Calculated properties

Calculations on Ta4CuAg3Al4 in P2/m with r²SCAN yield a ΔEf of -0.08 eV atom⁻¹.
Calculations on Li2CdZnAs2 in R3m with PET-MAD-S 1.6 (machine-learned potential) (remark: without LO-TO splitting) yield a highest Γ-point phonon frequency of 345 cm⁻¹.
Calculations on anticotunnite sodium sulfide with LDA (remark: doubtful: it includes the strain energy of another functional's geometry) yield a ΔEf of -1.12 eV atom⁻¹. In the lab, Na2S (Fm-3m) shows a formation enthalpy of -364.8 kJ/mol (298 K).
With PBEsol+D3(BJ), we obtain for NaLi2S9 in Imm2 a calculated band gap of 0.00 eV.
With r²SCAN+D3(BJ), we obtain for SbSeBr in P63mc (remark: without LO-TO splitting) a highest Γ-point phonon frequency of 222 cm⁻¹.
With PET-MAD-S 1.6 (machine-learned potential), we obtain for Ta2WB2 in P4/mbm a bulk modulus of 224 GPa.
With LAK, we obtain for CaLaTi4Ir6 in I4/mmm (remark: doubtful: it includes the strain energy of another functional's geometry) a ΔEf of -0.90 eV atom⁻¹.
Calculations on InAlP2 in P-4m2 with HSE06 yield a calculated band gap of 2.29 eV. As measured, Al0.5In0.5P (alloy, F-43m) has a smallest direct gap of 2.69 eV (film, 5 K).